tetragonal La3BiSc2Al2O12 in P-4 | DFT (PBEsol) | ΔEf: -3.21 eV atom⁻¹
monoclinic SnGeSi10 in Pm | MACE-MPA-0 (machine-learned potential) | ΔEf: 0.04 eV atom⁻¹
rhombohedral Mg8As4Br3Cl in R-3m | PBE+D3 | ΔEf: -1.01 eV atom⁻¹
CoCu4 in C2/m | MACE-MPA-0 (machine-learned potential) | ΔEf: 0.10 eV atom⁻¹
monoclinic HfTiO4 in P2/c | MACE-MPA-0 (machine-learned potential) | ΔEf: -3.46 eV atom⁻¹ [measured: HfTiO4 (orthorhombic alpha-PbO2 type, disordered, Pbcn): formation enthalpy -2034 kJ/mol (powder, 298 K, oxide-melt solution calorimetry with tabulated oxide enthalpies)]
tetragonal SrZrO3 in I4/mcm | MACE-MPA-0+D3(BJ) (machine-learned potential) | ΔEf: -3.48 eV atom⁻¹ [measured: SrZrO3 (Pnma): formation enthalpy -422.6 kcal/mol (298 K)]
trigonal MgCd2ZnS4 in P3m1 | DFT (PBEsol) | ΔEf: -0.86 eV atom⁻¹
trigonal GeSi3C3Sn in P3m1 | DFT (r2SCAN) (remark: doubtful: it includes the strain energy of another functional's geometry) | ΔEf: 0.36 eV atom⁻¹